{"compound": "rhombohedral Li2SbNbO6", "space_group": "R-3", "system": "+1.5% uniaxial strain along [0001]", "method": "DFT-PBEsol", "V/N [Å³ per atom]": 10.6}
{"compound": "ilmenite-type AgBiO3", "system": "+2.4% uniaxial strain along [0001]", "method": "DFT (r2SCAN)", "V/N [Å³ per atom]": 14.9, "experimental value": "unstrained AgBiO3 (R-3): volume = 14.81 Å³/atom (diffraction)"}
{"compound": "cubic PbTiO3", "space_group": "Pm-3m", "system": "started as Pmmm", "method": "PW91", "V/N [Å³ per atom]": 12.4, "experimental value": "PbTiO3 (P4mm): volume = 12.62 Å³/atom (298 K, diffraction)"}
{"compound": "trigonal Cd5HgTe6", "space_group": "P3m1", "method": "Stillinger-Weber (force field)", "V/N [Å³ per atom]": 33.9}
{"compound": "hexagonal HfS", "space_group": "P6_3mc", "method": "DFT (r2SCAN)", "V/N [Å³ per atom]": 20.8}
{"compound": "SiSn", "space_group": "Pmma", "method": "MACE-MPA-0 (machine-learned potential)", "V/N [Å³ per atom]": 27.2}
{"compound": "monoclinic Ga3In3As2Sb4", "space_group": "Cm", "method": "PBE+D3(BJ)", "V/N [Å³ per atom]": 30.1}
{"compound": "rhombohedral KSnS2", "space_group": "R-3m", "system": "+3% uniaxial strain along [0001]", "method": "DFT-PBE", "V/N [Å³ per atom]": 27.0, "experimental value": "unstrained KSnS2 (R-3m): volume = 24.89 Å³/atom (diffraction)"}
{"compound": "ZrNbTi2Si4", "space_group": "Pmm2", "method": "DFT-PBEsol", "V/N [Å³ per atom]": 15.3}
{"compound": "cubic ordered Al0.75In0.25N", "space_group": "P-43m", "method": "r2SCAN+D3(BJ)", "V/N [Å³ per atom]": 11.5}
{"compound": "trigonal ordered Sn0.5Si0.5C", "space_group": "P3m1", "system": "P3m1 order with 25% unlike pairs", "method": "DFT-PBEsol", "V/N [Å³ per atom]": 13.1}
{"compound": "WMo2N3", "space_group": "P-3m1", "method": "DFT-PBEsol", "V/N [Å³ per atom]": 9.9}
{"compound": "orthorhombic ordered Ta0.75Nb0.25C", "space_group": "Pmmm", "method": "SevenNet-l3i5 (machine-learned potential)", "V/N [Å³ per atom]": 11.3}
{"compound": "Ti4PtNi3Si4", "space_group": "Pm", "system": "-1.2% biaxial strain in the (001) plane", "method": "DFT-PBEsol", "V/N [Å³ per atom]": 13.0}
{"compound": "wurtzite GaAs", "space_group": "P6_3mc", "method": "LAK", "V/N [Å³ per atom]": 23.9, "experimental value": "GaAs (F-43m): volume = 22.59 Å³/atom (diffraction)"}
{"compound": "tetragonal NbCu", "space_group": "P4/nmm", "method": "PET-MAD-S 1.6 (machine-learned potential)", "V/N [Å³ per atom]": 15.2}
{"compound": "Hf3TiN4", "space_group": "Pmm2", "method": "DFT (r2SCAN)", "V/N [Å³ per atom]": 11.1}
{"compound": "monoclinic CdAl4O7", "space_group": "C2/c", "method": "rSCAN", "V/N [Å³ per atom]": 12.1}
{"compound": "Pb6SSe3Te2", "space_group": "Pm", "system": "+1.5% uniaxial strain along [001]", "method": "DFT-PBEsol", "V/N [Å³ per atom]": 29.7}
{"compound": "CaFe2O4-type CaCo2O4", "method": "PET-OMat-S (machine-learned potential)", "V/N [Å³ per atom]": 9.6}
{"compound": "monoclinic TaPt2Te6", "space_group": "C2/m", "method": "DFT-PBEsol", "V/N [Å³ per atom]": 25.8}
{"compound": "tetragonal PbZrO2Se", "space_group": "P4/mmm", "system": "at 15 GPa", "method": "DFT (LDA)", "V/N [Å³ per atom]": 16.1}
{"compound": "bcc Fe", "space_group": "Im-3m", "method": "DFT (LDA)", "V/N [Å³ per atom]": 10.4, "experimental value": "volume = 11.84 Å³/atom (diffraction)"}
{"compound": "tetragonal PbSrTa2O6", "space_group": "P4/mmm", "system": "+1.5% biaxial strain in the (110) plane", "method": "PET-OMAD-S (machine-learned potential)", "V/N [Å³ per atom]": 13.2}
{"compound": "monoclinic ordered PtPdGe0.5Si1.5", "space_group": "Pm", "system": "-1% biaxial strain in the (001) plane", "method": "DFT-PBEsol", "V/N [Å³ per atom]": 14.9}
{"compound": "trigonal TaSnSe4", "space_group": "P-3m1", "system": "-3% biaxial strain in the (0001) plane", "method": "PBE+D3(BJ)", "V/N [Å³ per atom]": 22.3}
{"compound": "rhombohedral LiBiO3", "space_group": "R-3c", "system": "at 2 GPa", "method": "SevenNet-0 (machine-learned potential)", "V/N [Å³ per atom]": 12.4}
{"compound": "YGa3O6", "space_group": "R3", "system": "-3% biaxial strain in the (0001) plane", "method": "GFN1-xTB (tight binding)", "V/N [Å³ per atom]": 9.4}
{"compound": "orthorhombic WMoCSi", "space_group": "Pmm2", "method": "PET-OMAD-S (machine-learned potential)", "V/N [Å³ per atom]": 12.7}
{"compound": "rhombohedral Mg2Zn5O7", "space_group": "R3m", "system": "-0.5% biaxial strain in the (10-10) plane", "method": "rigid-ion Morse (force field)", "V/N [Å³ per atom]": 11.7}
{"compound": "hexagonal ZrTiCrC", "space_group": "P-6m2", "method": "DFT-PBEsol", "V/N [Å³ per atom]": 14.1}
{"compound": "trigonal ordered InP0.5Sb0.5", "space_group": "P3m1", "method": "DFT (r2SCAN)", "V/N [Å³ per atom]": 30.3}